Simulation summary

SnHf<sub>2</sub>S<sub>4</sub>Se<sub>2</sub> in No. 164, P-for-Se substitution (PSe), 1 out of 8
functional: rVV10
substitution energy: 1.41 eV

PtCo<sub>2</sub>Fe<sub>3</sub> in No. 164, (10-10)-oriented surface, film 10.5 angstroms in thickness
functional: HSE
remark: doubtful: it includes the strain energy of another functional's geometry
surface formation energy: 2.35 J m⁻²

BiAs<sub>3</sub>S<sub>6</sub> in No. 11, freestanding sheet, 2-layer slab
functional: optB86b-vdW
electron affinity χ: 4.54 eV

V3B2 in P4/mbm, (100) surface, 5.7 Å film
functional: LDA
near-Fermi-level density of states (DOS, window half-width ≈ 0.2 eV): 0.936 states/eV per atom

Nb<sub>2</sub>Zr<sub>2</sub>C<sub>3</sub> in No. 12, (001)-oriented surface, film 10.7 angstroms in thickness
functional: GGA-PBEsol
workfunction: 3.63 eV

NiHfGe in No. 186, (10-10)-oriented surface, film 10.6 angstroms in thickness
functional: GGA-PBEsol
surface formation energy: 2.44 J m⁻²

Si<sub>3</sub>CGe<sub>2</sub> in No. 20, neutral Ge monovacancy (VGe) (site 2 of 2), 24-atom simulation cell
functional: GGA-PBEsol
calculated HOMO-LUMO energy gap ΔE<sub>HL</sub>: 0.000 eV

Ti<sub>6</sub>C<sub>3</sub>N<sub>2</sub> in No. 12
functional: GGA-PBEsol
near-Fermi-level density of states (DOS, window half-width ≈ 0.4 eV): 0.350 states/eV per atom
Hill shear modulus: 171.4 GPa
E<sub>VRH</sub>: 412.5 GPa
Hill-averaged Poisson ratio: 0.203
longitudinal wave speed c<sub>L</sub> in a polycrystal: 9.565 km/s
transverse wave speed c<sub>T</sub> in a polycrystalline solid: 5.837 km/s

ordered Mg<sub>4</sub>PdAg<sub>2</sub>Sn<sub>0.5</sub>Si<sub>0.5</sub> in No. 12
functional: PET-OMAD-S (machine-learned potential)
transverse wave speed c<sub>T</sub> in a polycrystalline solid: 1.852 km/s
Debye temperature (elastic): 238.8 K

VLi<sub>3</sub>S<sub>3</sub>Se in No. 160
functional: r²SCAN
absorption edge at α = 10 μm⁻¹: 2.458 eV
reflectance at 589 nm: 18.69 %
refractive index at a wavelength of 589 nm: 2.523
optical extinction coefficient at a wavelength of 589 nm: 0.000
refractive index at a wavelength of 193 nm: 1.355
optical extinction coefficient at a wavelength of 193 nm: 0.106

Ga<sub>2</sub>Zn<sub>4</sub>Ba<sub>3</sub> in No. 12, neutral Ga antisite on the Zn site (GaZn) (next to 2 Ga and 1 Zn), 27-atom simulation cell
functional: HSE
near-Fermi-level density of states (DOS, window half-width ≈ 0.4 eV): 0.704 states/eV per atom

Ni<sub>5</sub>Cu<sub>3</sub>Ru in No. 44
functional: GGA-PBEsol
K<sub>0</sub>: 213 GPa

Sc2Zn2Sn in P4/mbm
functional: r²SCAN
unit cell dimension a: 6.802 Å
c-axis lattice parameter: 4.212 Å
density ρ: 5.784 g cm⁻³
avg. NN distance r<sub>NN</sub>: 2.659 Å
closest atom–atom distance: 2.403 Å

ordered CdS<sub>0.2</sub>Se<sub>0.8</sub> in No. 82, (100)-oriented surface, film 19.1 angstroms in thickness
functional: HISS
ionization energy: 6.48 eV

SnHfGe<sub>2</sub>O<sub>8</sub> in No. 6, F-for-O substitution (FO) (site 6 of 8), 1 out of 32
functional: GGA-PBEsol
calculated widest gap in the density of states around E<sub>F</sub>: 1.337 eV
calculated HOMO-LUMO energy gap ΔE<sub>HL</sub>: 0.000 eV

AuPd<sub>3</sub>Cr in No. 15
functional: GGA-PBEsol
remark: not the ground state
longitudinal wave speed c<sub>L</sub> in a polycrystal: 4.446 km/s
transverse wave speed c<sub>T</sub> in a polycrystalline solid: 2.073 km/s
Debye temperature (elastic): 282.8 K

PbMgSe<sub>2</sub> in No. 12
functional: HSE
calculated lowest direct bandgap: 1.733 eV

PtBiSe in P213
functional: rev-vdW-DF2
near-Fermi-level density of states (DOS, window half-width ≈ 0.4 eV): 0.432 states/eV per atom

ordered Ga<sub>0.375</sub>Al<sub>0.625</sub>As<sub>0.375</sub>Sb<sub>0.625</sub> in No. 8, Se-for-As substitution (SeAs) (site 1 of 3), 1 out of 9
functional: SG4
calculated HOMO-LUMO energy gap ΔE<sub>HL</sub>: 0.000 eV

TaO in Pm-3m, Sb substituting for Ta, 1 in 12
functional: LAK
remark: doubtful: it includes the strain energy of another functional's geometry
substitution energy: 4.10 eV

Au<sub>4</sub>Pd<sub>2</sub>Ti in No. 12, (100)-oriented surface, film 9.0 angstroms in thickness
functional: r²SCAN
workfunction: 4.89 eV

MnCo in P-3m1, (10-10) surface, 4.2 Å film
functional: r²SCAN
near-Fermi-level density of states (DOS, window half-width ≈ 0.2 eV): 0.740 states/eV per atom
spin polarization near the Fermi level: -55.65 %
largest atomic spin magnetic moment: 3.872 μ_B

HfZrS2Te2, neutral Zr vacancy in a sheet, 36-atom cell
functional: GGA-PBEsol
remark: doubtful: the moment doesn't fit the electron count, so bands are partly filled on this k-mesh
total magnetic moment per cell: 1.486 μ_B
largest atomic spin magnetic moment: 0.255 μ_B

MoLuRa<sub>2</sub>O<sub>6</sub> in No. 225, (110)-oriented surface, film 8.9 angstroms in thickness
functional: r2SCAN+D3(BJ)
workfunction: 2.78 eV

SnIn<sub>2</sub>S<sub>5</sub> in No. 1, Al-for-In substitution (AlIn) (site 1 of 2), 1 out of 8
functional: DD-PBE0
calculated widest gap in the density of states around E<sub>F</sub>: 3.055 eV
calculated HOMO-LUMO energy gap ΔE<sub>HL</sub>: 3.055 eV

Al<sub>4</sub>AgNiCo<sub>2</sub> in No. 65, (100)-oriented surface, film 12.1 angstroms in thickness
functional: GGA-PBEsol
workfunction: 4.07 eV

Ag<sub>2</sub>RaSiSe<sub>4</sub> in No. 23, (010)-oriented surface, film 10.9 angstroms in thickness
functional: r²SCAN
electron affinity χ: 3.55 eV

Zn<sub>3</sub>AuSr in No. 107, neutral B interstitial (B<sub>i</sub>), 25-atom cell, chemical potentials of the pure elements
functional: r²SCAN
defect formation enthalpy ΔH<sub>f</sub>: 1.53 eV

Mn<sub>3</sub>MoTi<sub>2</sub>, thin (110)-oriented layer, thickness of about 8 Å, with substitution of the outermost Mn by Re
functional: GGA-PBEsol
near-Fermi-level density of states (DOS, window half-width ≈ 0.2 eV): 0.915 states/eV per atom

Hf2ZnIn, (110) film, about 8 Å thick, with Al for the outermost In
functional: HISS+SOC
calculated energy band gap: 0.00 eV

PdSe<sub>2</sub> (palladium diselenide) in No. 205, (010)-oriented surface, film 12.0 angstroms in thickness
functional: optB88-vdW
workfunction: 4.96 eV
measured: PdSe2 (puckered pentagonal layered, Pbca): work function = 4.88 eV (film, 20 layers, Kelvin probe force microscopy)

Au<sub>4</sub>NiY<sub>5</sub> in No. 123, (110)-oriented surface, film 9.9 angstroms in thickness
functional: LDA
workfunction: 2.86 eV